Simulation summary

[PET-OMAD-S (machine-learned potential)] Sr2ZnCd3Al2Si2 (No. 5): cell volume per atom = 21.6 Å^3/atom
[MACE-MPA-0 (machine-learned potential)] Ta4W (No. 166): cell volume per atom = 17.7 Å^3/atom
[r2SCAN+D3(BJ)] MgHfSiO5 (No. 9): cell volume per atom = 12.1 Å^3/atom
[AM05] famatinite Cu3SbS4: cell volume per atom = 19.4 Å^3/atom; vs measured: volume 19.49 Å³/atom (diffraction)
[AM05] RbBrF (No. 139): cell volume per atom = 27.3 Å^3/atom
[GGA-PBEsol] Al2PNbO8 (No. 65): cell volume per atom = 9.1 Å^3/atom
[BEEF-vdW] Mg2ScPd2 (No. 12): cell volume per atom = 18.3 Å^3/atom
[SevenNet-l3i5 (machine-learned potential)] W2CuNi (Pmm2): cell volume per atom = 13.8 Å^3/atom
[SOGGA] PbGe3Si (Imm2): cell volume per atom = 25.0 Å^3/atom
[r2SCAN+rVV10] V4CrMn (P4/mmm): cell volume per atom = 12.2 Å^3/atom
[rev-vdW-DF2] Nb2W (No. 139): cell volume per atom = 17.2 Å^3/atom
[PET-OMAD-S (machine-learned potential)] AgAuZnCl4 (No. 82): cell volume per atom = 24.7 Å^3/atom
[r²SCAN] MgLa2HfO6 (No. 12): cell volume per atom = 13.1 Å^3/atom
[GGA-PBEsol] VPd2Ag (No. 123): cell volume per atom = 14.6 Å^3/atom
[GGA-PBEsol] pyrite-type PtSb2 (No. 205), -2.25% biaxial strain in the (001) plane: cell volume per atom = 21.8 Å^3/atom; vs measured: unstrained PtSb2 (Pa-3): volume 22.28 Å³/atom (diffraction)
[HSE] ZrPdSn (P63mc): cell volume per atom = 20.0 Å^3/atom; vs measured: ZrPdSn (F-43m): volume 21.05 Å³/atom (diffraction)